DFT results

LiCo₂Si in Fm-3m, no. 225, lattice fixed to that of LiRh₂Si by HISS (remark: doubtful; without LO-TO splitting) => maximum zone-center phonon frequency (no LO-TO splitting) 492 cm^-1
ScBiSbInO6 in R3, at 4 GPa by r2SCAN (remark: without LO-TO splitting) => maximum zone-center phonon frequency (no LO-TO splitting) 692 cm^-1
zinc-blende ZnSe in F-43m, at 1 GPa by Stillinger-Weber (force field) (remark: without LO-TO splitting) => maximum zone-center phonon frequency (no LO-TO splitting) 343 cm^-1; vs expt.: ZnSe (zinc blende, F-43m) at ambient pressure: highest zone-centre phonon 205 cm⁻¹ (powder, 300 K, Raman scattering)
Cs₂AgAuTe₂ in P-6m2, no. 187, +1% [0001] uniaxial strain by BEEF-vdW (remark: without LO-TO splitting) => maximum zone-center phonon frequency (no LO-TO splitting) 117 cm^-1
InGa₂PBi₂ in I-4m2, no. 119 by PET-OMat-S (machine-learned potential) (remark: without LO-TO splitting) => maximum zone-center phonon frequency (no LO-TO splitting) 263 cm^-1
Sn₂TaNbO₇ in Cm, no. 8, +3% [001] uniaxial strain by PBEsol (remark: without LO-TO splitting) => maximum zone-center phonon frequency (no LO-TO splitting) 817 cm^-1
Y₂TeH₄ in R-3m, no. 166 by HSEsol (remark: without LO-TO splitting) => maximum zone-center phonon frequency (no LO-TO splitting) 1176 cm^-1
Ca₄N₂ClI in P-6m2, no. 187, -2% [11-20] uniaxial strain by PET-OMat-S (machine-learned potential) (remark: without LO-TO splitting) => maximum zone-center phonon frequency (no LO-TO splitting) 481 cm^-1
Rb₂InBiI₆ in R3, no. 146, at p = 4 GPa by optB88-vdW (remark: without LO-TO splitting) => maximum zone-center phonon frequency (no LO-TO splitting) 134 cm^-1
Zn₂SeTe in R-3m, no. 166 by r2SCAN (remark: without LO-TO splitting) => maximum zone-center phonon frequency (no LO-TO splitting) 169 cm^-1
Ag₂Al₂STeSe₂ in C2, no. 5, -1% (001) biaxial strain by r2SCAN (remark: without LO-TO splitting) => maximum zone-center phonon frequency (no LO-TO splitting) 419 cm^-1
PdPtAgAl in I4/mmm, no. 139 by SevenNet-0 (machine-learned potential) (remark: without LO-TO splitting) => maximum zone-center phonon frequency (no LO-TO splitting) 362 cm^-1
Ga₂PN in P4/mmm, no. 123, +2.4% biaxial strain in (001), no Poisson relaxation by PET-OMAD-S (machine-learned potential) (remark: without LO-TO splitting) => maximum zone-center phonon frequency (no LO-TO splitting) 401 cm^-1
BeCd₃Se₂Te₂ in Cmm2, no. 35 by PBEsol (remark: without LO-TO splitting) => maximum zone-center phonon frequency (no LO-TO splitting) 425 cm^-1
Al3BP3Sb in Amm2 by r2SCAN (remark: without LO-TO splitting) => maximum zone-center phonon frequency (no LO-TO splitting) 587 cm^-1
bismuthinite (Bi2S3) in Pnma, +0.75% biaxial strain in the (100) plane by r2SCAN+D3(BJ) (remark: without LO-TO splitting) => maximum zone-center phonon frequency (no LO-TO splitting) 306 cm^-1
ZnSiN₂ in R-3m, no. 166 by LDA (remark: without LO-TO splitting) => maximum zone-center phonon frequency (no LO-TO splitting) 747 cm^-1
Sr₂ZnS₂F₂ in P-4m2, no. 115 by SevenNet-l3i5 (machine-learned potential) (remark: without LO-TO splitting) => maximum zone-center phonon frequency (no LO-TO splitting) 324 cm^-1
Ag₂GeTe₂O in Cmc2₁, no. 36 by r2SCAN (remark: without LO-TO splitting) => maximum zone-center phonon frequency (no LO-TO splitting) 785 cm^-1
Sc₂CSb in P6₃/mmc, no. 194 by MACE-MPA-0 (machine-learned potential) (remark: without LO-TO splitting) => maximum zone-center phonon frequency (no LO-TO splitting) 437 cm^-1
Co₇Al in Fm-3m, no. 225 by MEAM (force field) (remark: without LO-TO splitting) => maximum zone-center phonon frequency (no LO-TO splitting) 312 cm^-1
kesterite Ag₂ZnSnS₄ by PET-OMAD-S (machine-learned potential) (remark: without LO-TO splitting) => maximum zone-center phonon frequency (no LO-TO splitting) 332 cm^-1
Ba4PBiO in I4mm by PBEsol (remark: without LO-TO splitting) => maximum zone-center phonon frequency (no LO-TO splitting) 290 cm^-1
La₂ScInN₄ in P4/mmm, no. 123 by PBEsol (remark: without LO-TO splitting) => maximum zone-center phonon frequency (no LO-TO splitting) 447 cm^-1